Within BEEF-vdW, calcite-type manganese carbonate is found to have a unit-cell edge length a of 4.838 Å and a lattice parameter c of 16.014 Å. As measured, MnCO3 (R-3c) has a = 4.773, c = 15.642 Å (295 K, diffraction).